| Formula | Space group | System | lab value | Functional | Remark | Result |
|---|---|---|---|---|---|---|
| In4Fe2Lu5 | Pbam | - | - | PBE | - | mean atomic volume 22.5 Å³/atom |
| WMoGeSi3 | Amm2 | -0.75% uniaxial strain along [010] | - | PBE | - | unit-cell edge length a 4.607 Å; lattice constant b 4.565 Å; lattice parameter c 7.978 Å; density ρ 8.643 g cm⁻³; average nearest-neighbour interatomic distance 2.620 Å; shortest center-to-vertex distance in the Ge coordination polyhedron 2.640 Å |
| Zr3CN2 | P-3m1 | -0.75% biaxial strain in the (11-20) plane | - | PET-OMat-S (machine-learned potential) | - | E_strain 2.047 meV per atom; ⟨σ_∥⟩ (tension positive) -3.521 GPa |
| Sn3Se2Te | Immm | - | - | LAK | doubtful: it includes the strain energy of another functional's geometry | formation energy -0.19 eV/atom |
| Hg2SeTe | P-4m2 | with the lattice vectors of Cd2SeTe | - | PBE | - | average nearest-neighbour interatomic distance 2.750 Å; average nearest-neighbor distance at the 4-coordinate Hg site 2.780 Å |
| TaScP2 | P-3m1 | (0001) biaxial strain, ε_∥ = +3%, ε_⊥ = 0 | - | PBEsol | - | calculated band gap E_g 0.00 eV |
| Ga3Er | Pm-3m | 10 GPa | Ga3Er (Pm-3m) at ambient pressure: volume = 18.67 Å³/atom (diffraction) | AM05+U | - | mean atomic volume 16.3 Å³/atom |
| HfZr2TiN4 | C2/m | -1% uniaxial strain along [001] | - | r²SCAN | - | unit-cell edge length a 10.57 Å; lattice constant b 3.181 Å; lattice parameter c 5.448 Å; density ρ 8.546 g cm⁻³; average nearest-neighbour interatomic distance 2.210 Å; shortest center-to-vertex distance in the Hf coordination polyhedron 2.202 Å |